First-principles data

DFT-r2SCAN run on monoclinic Ag₃Pt₅ in Cm, no. 8, neutral oxygen interstitial defect, 32-atom supercell, Pt-rich conditions finished: formation energy = 1.29 eV
HSE12s run on monoclinic InAgMgSe₃ in Cm, no. 8, (010) facet, t_film = 8.5 Å finished: ionization potential = 6.45 eV
DFT-r2SCAN run on HfZr2Ru3 in P-3m1, (10-10) surface, 7.9 Å film finished: surface energy = 2.56 J/m2
DFT-r2SCAN run on Ga3Al2BAs6 in C2 finished: calculated widest gap near the Fermi level = 1.406 eV, calculated gap between filled and empty levels = 1.406 eV
PET-OMat-S (machine-learned potential) run on trigonal TiLi₂N₂ in P3̄m1, no. 164, (112̄0) facet, t_film = 7.6 Å finished: surface energy = 1.61 J/m2
EAM (force field) run on monoclinic Ni₅Cu₂ in C2/m, no. 12 finished: volume = 11.2 Å³/atom
DFT-HSE06 run on rhombohedral Sn₄AgCo₂ in R3̄m, no. 166, (101̄1) facet, t_film = 7.1 Å finished: work function = 4.35 eV
vdW-DF3-opt2 run on YPdBi2 in P4/nmm, (101) surface, 8.2 Å film finished: work function = 4.39 eV
r2SCAN+SOC run on rhombohedral Pt₆Y₂Si in R3̄m, no. 166 (remark: doubtful: it includes the strain energy of another functional's geometry) finished: formation energy = -1.14 eV/atom
DFT-PBEsol run on monoclinic Co₂La₂Ge₂N in C2/m, no. 12 finished: volume = 17.3 Å³/atom
DFT-HSE06 run on monoclinic InCuAg₂ in C2/m, no. 12 finished: density of states within about 0.4 eV of the Fermi level = 0.246 states/eV per atom
r2SCAN+D3(BJ)-ATM run on rhombohedral IGZO (InGaZnO₄) in R3m, no. 160, iridium substituting for indium, substituted fraction x = 1/7 finished: calculated widest gap near the Fermi level = 1.314 eV, calculated gap between filled and empty levels = 0.554 eV [experiment: undoped InGaZnO4 (R-3m): band gap 3.5 eV (single crystal)]
r2SCAN+D3(BJ)-ATM run on SrCa5O6 in C2/m finished: hole mass (harmonic mean over directions) = 0.888 m_e
DFT-r2SCAN run on trigonal Al₃AuCa₃Ge₂ in P31m, no. 157, lead substituting for aluminum, substituted fraction x = 1/9 finished: lattice constant a = 7.053 Å, lattice constant c = 4.410 Å, mean distance from the doped site to its 12 nearest neighbours = 3.164 Å, change in volume per atom = 3.176 %
DFT-r2SCAN run on orthorhombic NiPt₅As in Pmmm, no. 47, tin substituting for arsenic, substituted fraction x = 1/4 finished: net spin moment of the cell = 0.000 μB
HISS+SOC run on rhombohedral Pb₄MgS₂Se₃ in R3m, no. 160, (112̄0) facet, t_film = 4.2 Å (remark: doubtful: the cells may differ in a second way, such as a distortion that only some of them made, so their differences needn't come from the stated change) finished: ionization potential = 5.71 eV
DFT-HSE06 run on Ba2H3I in P-3m1 finished: lattice constant a = 4.499 Å, lattice constant c = 8.090 Å [experiment: a = 4.519 Å (single crystal, single-crystal X-ray diffraction)]
DFT-PBEsol run on hexagonal Al₃ZnTi₂ in P6₃/mmc, no. 194 finished: formation energy = -0.34 eV/atom
DFT-PBEsol run on AuCu3-type Pb₃U, cadmium substituting for lead, substituted fraction x = 1/24 (remark: not the ground state) finished: mean distance from the doped site to its 12 nearest neighbours = 3.312 Å, change in volume per atom = -0.582 %
HSEsol run on cubic GaPtCoMn in F4̄3m, no. 216, (110) facet, t_film = 8.4 Å finished: density of states within about 0.2 eV of the Fermi level = 0.279 states/eV per atom, spin polarisation near the Fermi level = -7.67 %, largest spin moment on one atom = 4.277 μB
DFT-PBEsol run on Cs2NbClI5 in I4mm finished: density of states within about 0.4 eV of the Fermi level = 0.757 states/eV per atom
r2SCAN+rVV10 run on trigonal LuLaCs₂S₄ in P3̄m1, no. 164, strontium substituting for lanthanum, substituted fraction x = 1/4 (remark: doubtful) finished: net spin moment of the cell = 0.334 μB, largest spin moment on one atom = 0.032 μB
DFT-r2SCAN run on hexagonal GaBa in P6₃/mmc, no. 194, (112̄0) facet, t_film = 8.4 Å finished: surface energy = 0.60 J/m2
DFT-r2SCAN run on monoclinic Al₃CoTi₄ in Cm, no. 8 finished: formation energy = -0.24 eV/atom